| compound | symmetry | case | method | remark | ionization potential [eV] | experiment |
|---|---|---|---|---|---|---|
| ordered Sc0.5Al0.5N(11-20) | #156 | 8.3-Å-thick slab | DFT (PBE) | - | 4.3 | - |
| β-germanium nitride(0001) | - | 7.7-Å-thick slab | DFT (PBE) | - | 5.9 | - |
| S4 Sn1 Ti1(110) | #74 | 10.0-Å-thick slab | DFT-LDA | - | 6.2 | - |
| ordered Ge0.5Si0.5O2(001) | #113 | 5.6-Å-thick slab | DFT (PBEsol) | - | 8.1 | - |
| boron phosphide (BP) | #194 | 2D sheet, 3L | vdW-DF-cx | - | 5.3 | - |
| lead sulfite (PbSO3) | #62 | (001) facet, 10.2-Å-thick slab | DFT (PBEsol) | - | 6.0 | - |
| phosphorus (P) | - | Sb at a substitutional site in a sheet, with 6.25% antimony and +0.8% equibiaxial strain in the sheet plane | r2SCAN meta-GGA | doubtful | 5.0 | - |
| ordered Sn0.5Si0.5O2(100) | #31 | 6.0-Å-thick slab | DFT (PBEsol) | doubtful: the cells may differ in a second way, such as a distortion that only some of them made, so their differences needn't come from the stated change | 7.3 | - |
| thorite (thorium silicate) | - | (110) facet, 5.0-Å-thick slab | r2SCAN meta-GGA | - | 7.1 | - |
| Al1 As2 K2 Na1(010) | #72 | 15.1-Å-thick slab | HSE06@PBE | - | 2.4 | - |
| C1 Ge1 Si6(11-20) | #156 | 3.7-Å-thick slab | DFT (PBEsol) | - | 5.1 | - |
| orthorhombic barium chloride(010) | - | 4.7-Å-thick slab | DFT (PBEsol) | - | 7.8 | - |
| zinc-blende indium nitride(110) | - | 7.1-Å-thick slab | DFT-LDA | - | 5.6 | - |
| ordered NaMgSb0.5As0.5(110) | #51 | 9.0-Å-thick slab | DFT (PBEsol) | - | 4.1 | - |
| GaS | R-3m | sheet, 3 layers | PBE0+D3(BJ)-ATM | - | 6.7 | GaS (P63/mmc): ionisation energy = 6.5 eV (ultraviolet photoemission in ultrahigh vacuum) |
| potassium bismuth sulfide (KBiS2) | #123 | (110) facet, 17.8-Å-thick slab | DFT (PBEsol) | - | 4.3 | - |